When AlVO4 (space group Fd-3m) is calculated with PBEsol, the volume per atom is 11 Å^3/atom.

When AlB2-type TiB<sub>2</sub> (space group P6/mmm, #191) is calculated with rVV10, the volume per atom is 9 Å^3/atom. When it is measured, the volume is 8.55 Å³/atom (diffraction).

When cubic Sn2 Zn1 (space group Fm-3m, #225) is calculated with optB88-vdW, the volume per atom is 26 Å^3/atom.

When zinc-blende HgTe (under biaxial strain of +1.2% in the (001) plane) is calculated with WC, the volume per atom is 35 Å^3/atom. Measurements on unstrained HgTe (F-43m) find a volume of 34.01 Å³/atom (diffraction).